compound, symmetry, system, functional, remark, result, experiment
Nd4PTe3, Cmmm, -, r²SCAN, -, elastic shear modulus 36 GPa; E 90 GPa, -
BaAl2O4, P21/c, -, r²SCAN, -, ΔE_f -3.32 eV per atom, "BaAl2O4 (P63): formation enthalpy -2324 kJ/mol (298 K, Kubaschewski's thermochemical tables)"
AlInZnO4, Imma, (110) facet, r²SCAN, with the H2O split, adsorption energy E_ads of H2O on a surface metal or metalloid cation -1.11 eV; E_ads(H2O) − E_ads(NH3) on a metal or metalloid ion 0.02 eV, -
Ge2Te3, P-31m, -, rev-vdW-DF2, -, total magnetic moment per atom 0.00 μB/atom, -
RbAgSn3, I4mm, element: Sn, "r²SCAN+rVV10, calibrated", -, δ_IS(¹¹⁹Sn) 2.38 mm/s, -
Ni2Mg3Ho4, P2/m, -, r²SCAN, -, ΔE_f -0.27 eV per atom, -
Ra2VO4, I4/mmm, -, r²SCAN+U, -, elastic shear modulus 41 GPa; E 107 GPa, -
Pb7Ni8InI8O48, P1, -, r²SCAN, -, cell volume per atom 13.3 Å3/atom, -